Simulation summary

crystal, space group, system, functional, remark, average volume per atom [Å³/atom], experiment
BaIn2Ga2, I4/mmm, at 6 GPa, r²SCAN, -, 23.4, -
rhombohedral ScPdCu3Ni, R3m, -, PBEsol, -, 13.0, -
monoclinic HgZn2CdTe4, Pm, -, PBEsol, -, 30.9, -
orthorhombic Cs2NaLiZn2Se4, C222, -, LC-ωPBE, -, 26.5, -
HfRuIrAl, F-43m, -, LDA, -, 14.7, -
monoclinic HfZrCo2Zn, C2, -, BEEF-vdW, -, 15.8, -
monoclinic Hg6Se2Te3S, C2, -, rev-vdW-DF2, -, 28.0, -
monoclinic scandium orthoaluminate, P2_1/m, -, rigid-ion Morse (force field), -, 11.6, "ScAlO3 (Pnma): volume 9.30 Å³/atom (283 K, diffraction)"
tetragonal C2HgN2, I-42d, under 1 GPa pressure, rVV10, -, 19.0, C2HgN2 (I-42d) at ambient pressure: volume 20.64 Å³/atom (diffraction)
tetragonal YAuIn5, P4/mmm, -, r2SCAN+SOC, -, 24.3, -
orthorhombic Pb2ZnS3, Cmcm, -, HSE06, -, 23.8, -
tetragonal Co3NiTe4O4, I4mm, -, HSE12s, doubtful: the cell isn't fully relaxed, 18.5, -
ThCdNAs, R-3m, -0.75% uniaxial strain along [11-20], revPBE0+SOC, -, 21.0, -
TlBiF4, P4/mmm, -, LDA, -, 16.7, -
tetragonal Co4GeSi, P4/mmm, -, r²SCAN, doubtful, 12.5, -
hexagonal Li3AgTe, P6_3/m, -, SOGGA, -, 21.3, -
Ag4CaSb2, R-3m, -, r²SCAN, -, 22.4, -
tetragonal Sc6CoRu3Ni2, I4mm, -, r²SCAN, "doubtful: a missing or small moment may come from starting with too little spin, or none", 15.9, -
B8 magnesium telluride, -, -, PET-MAD-S 1.6 (machine-learned potential), -, 26.3, MgTe (P63mc): volume 33.00 Å³/atom (diffraction)
CoAl2, P-62m, -, HISS, -, 12.5, -
Hg2STe, R3m, -, r²SCAN, -, 30.6, -
monoclinic ScSbTi4O11, Cm, -, SevenNet-0+D3(BJ) (machine-learned potential), -, 12.0, -
CaAgAs, F-43m, -, PET-OMat-S (machine-learned potential), -, 23.9, CaAgAs (P-62m): volume 21.32 Å³/atom (diffraction)
tetragonal Rb2CdF4, I4/mmm, -, r2SCAN+rVV10, -, 18.9, -